Simulation summary

MgAl2SbAsSe4 (R3m) by vdW-DF3-opt2 => volume 25.5 Å³/atom
Ga2RuO6 (Pnnm) by DFT (r2SCAN) => volume 12.0 Å³/atom
orthorhombic Ga₃As₂P (Imm2) by hybrid DFT (HSE06) => volume 22.0 Å³/atom
NiAs-type AlAs (P63/mmc), no spin by r2SCAN+rVV10 => volume 17.9 Å³/atom [measured: AlAs (F-43m): volume 22.67 Å³/atom (diffraction)]
orthorhombic potassium aurate (Cmce) by DFT (r2SCAN) => volume 16.5 Å³/atom [measured: KAuO2 (Pmmm): volume 15.75 Å³/atom (diffraction)]
monoclinic chromium vanadate (P2/c) by r2SCAN+U => volume 9.6 Å³/atom [measured: CrVO4 (Cmcm): volume 11.38 Å³/atom (diffraction)]
triclinic Mo₃BN₅ (P1) by DFT (r2SCAN) => volume 11.7 Å³/atom
trigonal Sr₂PtH₂I₂ (P3̄m1) by r2SCAN+rVV10 => volume 27.9 Å³/atom
monoclinic Fe₇As₁₇ (iron arsenide) (C2/m) by DFT (r2SCAN) => volume 16.3 Å³/atom
tetragonal SnGe₂Sb (I4₁/a) by r2SCAN+rVV10 => volume 28.0 Å³/atom
tetragonal Sn₂(S₂)(P₂S₆)₂ (I4/mmm) by r2SCAN+rVV10 => volume 32.4 Å³/atom
post-aragonite calcium carbonate by DFT (r2SCAN) => volume 10.5 Å³/atom [measured: CaCO3 (R-3c): volume 12.14 Å³/atom (diffraction)]
monoclinic YNiNbO₅ (yttrium nickel niobium oxide) (Pc) by r2SCAN+U => volume 11.7 Å³/atom
tetragonal Cd₄As₂IBr (I4̄2m) by r2SCAN+rVV10 => volume 31.7 Å³/atom
rhombohedral NaFe₃Pt₂O₉ (sodium iron platinum oxide) (R3̄c) by r2SCAN+U => volume 11.1 Å³/atom
tetragonal NaSrNbVO₆ (I4₁22) by DFT (r2SCAN) => volume 11.8 Å³/atom
HgBeTe2 (I-42d) by r2SCAN+rVV10 => volume 27.7 Å³/atom
triclinic PtRh₂Se₅ (platinum rhodium selenide) (P1̄) by r2SCAN+rVV10 => volume 19.4 Å³/atom
Nb3CrGaN (P213) by DFT (r2SCAN) => volume 14.4 Å³/atom
tetragonal Cs₄ScMg₃Mn₄Bi₈ (P4₂/mmc) by DFT (r2SCAN) => volume 35.5 Å³/atom
tetragonal ordered In₀.₅Ga₀.₅O (I4/mmm) by DFT (r2SCAN) => volume 13.7 Å³/atom
monoclinic NaLaFeTcO₆ (P2₁/m) by r2SCAN+U => volume 11.8 Å³/atom
tetragonal BaMgTe₂ (barium magnesium telluride) (I4̄2d) by hybrid DFT (HSE06) => volume 37.6 Å³/atom
triclinic YMoSe₃ (yttrium molybdenum selenide) (P1̄) by r2SCAN+rVV10 => volume 22.4 Å³/atom